First-principles data

| compound | symmetry | case | functional | volume [Å³/atom] | experiment |
|---|---|---|---|---|---|
| zinc oxide | - | - | PET-OMAD-S (machine-learned potential) | 11.8 | volume 11.90 Å³/atom (298 K, diffraction) |
| Ce2Mn2SiGe | P4mm | - | HSEsol | 18.1 | - |
| InAl3N4 | Pmm2 | - | r2SCAN meta-GGA | 11.5 | - |
| Rb4AlGa3Si2Ge2 | Imm2 | +2.4% uniaxial strain along [001] | PET-MAD-S 1.6+D3(BJ) (machine-learned potential) | 29.5 | - |
| FePt4 | C2/m | - | PET-OMat-S (machine-learned potential) | 15.0 | - |
| LaAuS2 | Pnnm | - | GGA-PBEsol | 24.5 | - |
| zinc metagermanate | Amm2 | +1% uniaxial strain along [010] | rigid-ion Morse (force field) | 14.0 | - |
| MgAg2HfTe4 | I-42m | - | PET-MAD-S 1.6 (machine-learned potential) | 33.4 | - |
| Zr4GeSi | I422 | - | AM05 | 19.2 | - |
| Y2SiTe | P4/mmm | - | DFT-LDA | 25.5 | - |
| Ru3NiSi2 | P-4m2 | - | DFT-LDA | 13.6 | - |
| HfTiC | Pmn2_1 | - | PET-OMat-S (machine-learned potential) | 14.9 | - |
| Li2HfCl6 | R-3 | -2% uniaxial strain along [11-20] | rVV10 | 22.1 | - |
| SrYAgS2Se | Cmcm | - | PET-OMAD-S (machine-learned potential) | 23.3 | - |
| ZnAl4As4S | R3m | +0.8% biaxial strain in the (0001) plane | PET-OMat-S (machine-learned potential) | 23.2 | - |
| SrPtSi3 | I4mm | - | PET-OMAD-S (machine-learned potential) | 18.2 | - |
| LiLa2AuO2Se2 | P-4m2 | +1.6% biaxial strain in the (001) plane | DFT-LDA | 18.3 | - |
| RbLiWO4 | I-4 | - | DFT-LDA | 17.1 | - |
| SnTa2O6 | C2/c | - | MACE-MPA-0 (machine-learned potential) | 13.4 | SnTa2O6 (Cc): volume 12.85 Å³/atom (diffraction) |
| ScAlTa2O8 | Cmmm | - | HSE06 hybrid DFT | 11.0 | - |
| BaSrCa2P2O | I4mm | +0.5% uniaxial strain along [001] | GGA-PBEsol | 24.0 | - |
| Ag2CdSnS2Se2 | C2 | - | r2SCAN+D3(BJ) | 25.7 | - |
| GaAlN2 | R3m | - | r2SCAN+D3(BJ) | 11.0 | - |
| V4C2AsP3 | Pm | - | BEEF-vdW | 12.0 | - |
| pseudobrookite-type Sc2TiO5 | - | - | r2SCAN meta-GGA | 12.5 | - |
| HgZnSSe | P63mc | - | DFT-LDA | 23.5 | - |
| Ga4AsSb3 | Pmm2 | - | TPSS | 27.9 | - |
| LiCa2BiO | P4/mmm | - | MACE-MPA-0 (machine-learned potential) | 20.7 | - |
| Cu2HgSiS4 | I-42m | - | GAM | 20.6 | - |
| LaRu2GeAs | I4mm | - | r2SCAN meta-GGA | 18.7 | - |
| HfTiVInC | Pmmm | - | SevenNet-0 (machine-learned potential) | 15.5 | - |
| RuAsP | Pmn21 | - | BEEF-vdW | 16.1 | - |